{"formula": "cubic TaTi (1 1 0) surface", "sg": "No. 221", "case": "11.6 Å thick film", "xc": "rev-vdW-DF2", "calculated band gap [eV]": 0.00}
{"formula": "orthorhombic HfTa₂C₃", "sg": "No. 71", "case": "B-for-C substitution (site 2 of 2), dopant: B, 6.67%", "xc": "LAK", "density of states within about 0.4 eV of the Fermi level [states/eV per atom]": 0.248}
{"formula": "trigonal BaCaGa₄P₄ (11-20) surface", "sg": "No. 164", "case": "7.9 Å thick film", "xc": "optB88-vdW", "remark": "doubtful: it includes the strain energy of another functional's geometry", "surface energy [J/m2]": 0.90}
{"formula": "InGa2As3", "sg": "Imm2", "case": "(010) surface, 12.5 Å film", "xc": "HSE03", "calculated band gap [eV]": 1.22}
{"formula": "trigonal In₂AlP₂As", "sg": "No. 156", "case": "Se-for-P substitution (next to 3 Al and 1 In), 1 in every 8 substituted", "xc": "MS2", "remark": "doubtful: it includes the strain energy of another functional's geometry", "substitution energy [eV]": 0.63}
{"formula": "orthorhombic LiIr₃", "sg": "No. 44", "case": "Pd-for-Ir substitution (next to 8 Ir and 4 Li), dopant: Pd, 16.7%", "xc": "DFT-PBEsol", "density of states within about 0.4 eV of the Fermi level [states/eV per atom]": 0.696}
{"formula": "tetragonal Si₂CGe", "sg": "No. 115", "case": "Sb-for-Ge substitution, 1 in every 8 substituted", "xc": "DFT (LDA)", "density of states within about 0.4 eV of the Fermi level [states/eV per atom]": 0.155}
{"formula": "Hf₂Zr₃S₁₀", "case": "Cl-for-S substitution (site 2 of 5) in a sheet, 1 in every 20 substituted", "xc": "revPBE", "work function [eV]": 4.96}
{"formula": "rock-salt titanium mononitride (1 1 0) surface", "case": "9.0 Å thick film", "xc": "DFT-PBE", "surface energy [J/m2]": 2.59}
{"formula": "tetragonal PtAu", "sg": "No. 123", "xc": "DFT-PBE", "energy of formation [eV/atom]": 0.09}
{"formula": "monoclinic GeSiO₄", "sg": "No. 14", "case": "Al-for-Si substitution, 1 in every 6 substituted", "xc": "DFT-PBE", "lattice constant a [Å]": 5.194, "lattice constant b [Å]": 4.380, "lattice constant c [Å]": 5.195, "mean distance from the doped site to its 6 nearest neighbours [Å]": 1.898, "change in volume per atom [%]": 1.294}
{"formula": "cubic palladium ditelluride", "sg": "No. 205", "xc": "DFT (r2SCAN)", "volume [Å³/atom]": 24.8, "observed": "PdTe2 (P-3m1): volume 23.90 Å³/atom (113 K, diffraction)"}
{"formula": "Fe", "case": "(110) film, about 11 Å thick, with Pd for the outermost Fe", "xc": "DFT-PBEsol", "remark": "doubtful", "density of states within about 0.2 eV of the Fermi level [states/eV per atom]": 1.381, "spin polarisation near the Fermi level [%]": -10.83, "largest spin moment on one atom [μB]": 2.251}
{"formula": "SrPd2BiP", "sg": "Fmm2", "xc": "SCAN", "volume [Å³/atom]": 21.7}
{"formula": "tetragonal WRuN", "sg": "No. 129", "xc": "DFT (r2SCAN)", "density of states within about 0.2 eV of the Fermi level [states/eV per atom]": 0.676}
{"formula": "Al3InN4", "sg": "Cm", "xc": "DFT-PBEsol", "energy of formation [eV/atom]": -1.07}
{"formula": "cubic BaSrPbHfO₆", "sg": "No. 216", "xc": "optB88-vdW", "remark": "doubtful: the cell and its end members may not have kept one structure", "energy of mixing from Ba2PbHfO6 and Sr2PbHfO6 in the Fm-3m structure [meV/atom]": 3.415}
{"formula": "AlBNAs", "sg": "Cm", "case": "(010) surface, 5.3 Å film", "xc": "DFT (r2SCAN)", "remark": "doubtful: the cells may differ in a second way, such as a distortion that only some of them made, so their differences needn't come from the stated change", "ionization energy [eV]": 5.43}
{"formula": "B1 barium sulphide (1 1 0) surface", "case": "11.4 Å thick film", "xc": "DFT-PBEsol", "mean distance to the nearest neighbour [Å]": 3.074, "distance between the film's outermost nuclei [Å]": 8.757, "shortest distance between two atoms [Å]": 3.041}
{"formula": "GeCSi6", "sg": "P-42m", "xc": "DFT-PBEsol", "density [g/cm³]": 3.003, "mean distance to the nearest neighbour [Å]": 2.131, "mean distance from Ge to its 4 nearest neighbours [Å]": 2.363, "mean distance from C to its 4 nearest neighbours [Å]": 2.006}
{"formula": "trigonal Si₄Ge₃Sn", "sg": "No. 156", "case": "neutral Ge-on-Si antisite defect (next to 1 Ge and 3 Sn), supercell size: 32 atoms, reference: pure elements", "xc": "DFT-PBEsol", "defect formation energy [eV]": -0.08}
{"formula": "Sb2STe2", "sg": "R3m", "xc": "SevenNet-0+D3(BJ) (machine-learned potential)", "bulk modulus [GPa]": 34}
{"formula": "orthorhombic Hf₂ZrTiWN₅", "sg": "No. 44", "xc": "DFT (LDA)", "volume [Å³/atom]": 10.6}
{"formula": "chalcopyrite copper indium telluride (1 1 0) surface", "case": "6.6 Å thick film", "xc": "DFT-PBEsol", "ionization energy [eV]": 4.84}